MoRu (P4/mmm) by DFT-LDA => electronic density of states near the Fermi level (within about 0.2 eV) 1.044 states/eV per atom, average Fermi velocity 6.137 10⁵ m/s
2H-WSSe by CHGNet 0.3.0+D3(BJ) (machine-learned potential) => average volume per atom 18.6 Å^3/atom
cubic rubidium hexabromostannate(IV), biaxially strained by +1.5% in the (110) plane by GGA-PBEsol => average volume per atom 34.0 Å^3/atom
Cu₂SnS₃ (dicopper tin trisulfide) (Cm), under uniaxial strain of -1% in the [100] direction by r²SCAN => average volume per atom 20.0 Å^3/atom [measured: unstrained Cu2SnS3 (Cc): volume 20.11 Å³/atom (diffraction)]
Ba₂SrWO₆ (R-3) by GGA-PBEsol => average volume per atom 15.6 Å^3/atom
CoPd₃GeSi₃ (Pm) by GGA-PBE => average volume per atom 14.6 Å^3/atom
TiAs (Fm-3m) by r²SCAN => C44 48.51 GPa, Poisson's ratio (Voigt–Reuss–Hill average) 0.259, vL (polycrystal) 6.103 km/s, transverse acoustic velocity vT in polycrystalline form 3.479 km/s, elastic Debye temperature θD 444.9 K
CrVO4-type PVO4 (Cmcm) by GGA-PBE (remark: not the ground state) => distance from vanadium to the furthest atom in its first coordination sphere 2.111 Å
SrZn₂Ag (P4/mmm) by PET-OMat-S (machine-learned potential) => formation energy per atom -0.11 eV atom⁻¹
Mg2Zn3O5 (R3m) by GGA-PBEsol => calculated direct band gap 1.216 eV [measured: Zn0.6Mg0.4O (alloy, wurtzite, P63mc): optical gap 4.35 eV (film, 298 K, approximate, excitonic absorption edge, barrier layers, optical transmittance)]
Al6PAs5 (Pm), -3% biaxial strain in the (001) plane by r²SCAN => average volume per atom 21.4 Å^3/atom
CoNiB (Ima2) by GGA-PBEsol => unit-cell parameter a 4.157 Å, cell length b 4.916 Å, cell parameter along the c axis 4.921 Å, ρ_calc 8.482 g cm⁻³, nearest-neighbor distance averaged over all atoms 2.092 Å
MnFeTi₄O₈ (F-43m), biaxially strained by +2% in the (001) plane by GGA-PBEsol => magnetic moment 0.47 Bohr magnetons per atom
rock-salt magnesium selenide by GGA-PBEsol => average volume per atom 20.2 Å^3/atom
Co₃Ni₃Sb₂ (P4mm), under uniaxial strain of -0.5% in the [100] direction by GGA-PBEsol => electronic density of states near the Fermi level (within about 0.2 eV) 0.744 states/eV per atom, electron spin polarization in an energy window around EF -24.34 %, maximum site-projected spin moment 0.542 μB, strain energy per atom 0.214 meV/atom, uniaxial stress (tension positive) -1.115 GPa
PbSnP2 (R3m), on the lattice of PbSnAs2 by PBE+D3(BJ) => nearest-neighbor distance averaged over all atoms 2.599 Å, P-site bond distance averaged over the first neighbor shell 2.665 Å
RbKNiF4 (P4/mmm) by PBE+U => unit-cell parameter a 4.106 Å, cell parameter along the c axis 13.60 Å
cubic CuRh₂O₄, +1% (001) biaxial strain, out-of-plane dimension fixed by revPBE => maximum site-projected spin moment 0.000 μB [measured: CuRh2O4 (I41/amd): ordered moment 0.56 μB (for Cu, reduced by quantum fluctuations, at 4 K, by neutron diffraction, on a powder)]
FeCo6Pt (P4/mmm), +1.5% biaxial strain in the (110) plane by SCAN => magnetic moment 1.78 Bohr magnetons per atom
LuGa₂AlS₆ (R3), biaxially strained by +1.5% in the (0001) plane by rev-vdW-DF2 => calculated bandgap 1.20 eV
fcc gold by PBE+D3 => electronic density of states near the Fermi level (within about 0.2 eV) 0.284 states/eV per atom, average Fermi velocity 13.35 10⁵ m/s, GH 19.78 GPa, E_VRH 56.97 GPa, Poisson's ratio (Voigt–Reuss–Hill average) 0.440, vL (polycrystal) 3.118 km/s [measured: shear modulus 28.5 GPa (polycrystal, hard-drawn), Young's modulus 77 GPa (293 K), Poisson's ratio 0.42, longitudinal speed of sound 3281 m/s (fcc, 293 K)]
K2NiF4-type calcium orthosilicate by DFT-LDA => calculated direct band gap 4.938 eV
Cd₄HgSe₂Te₃ (Imm2), biaxially strained by -1% in the (100) plane by GGA-PBEsol => average volume per atom 31.5 Å^3/atom
LaAgTa₂O₇ (I-4m2), under uniaxial strain of -1% in the [110] direction by GGA-PBEsol => effective mass of electrons 0.50 m_e
MgZrO₃ (magnesium zirconium trioxide) (P4mm) by PBE+D3(BJ) (remark: doubtful) => orientationally averaged effective hole mass (harmonic average) 1.617 m_e
BaZrSi3O9 (P-6c2), -4.5% biaxial strain in the (0001) plane by rigid-ion Morse (force field) => average volume per atom 13.9 Å^3/atom
TaWTi2Si4 (Pmm2) by GGA-PBE => electronic density of states near the Fermi level (within about 0.2 eV) 0.446 states/eV per atom
HfZrTiSe₆, free-standing 2D crystal, -1.2% in-plane biaxial strain by vdW-DF-cx (remark: doubtful) => E_vac − EF 5.38 eV
HfSi (hafnium monosilicide) (Cmmm) by GGA-PBEsol => electronic density of states near the Fermi level (within about 0.2 eV) 0.426 states/eV per atom
Sr₂HgGa₂O₆ (R-3m) by HSE06@PBE => calculated direct band gap 2.088 eV
Bi₃SbTe₆ (R3m) by rev-vdW-DF2 => calculated direct band gap 0.187 eV
Mg₂Pb₄S₅Se (P3m1) by MACE-MPA-0 (machine-learned potential) => average volume per atom 32.1 Å^3/atom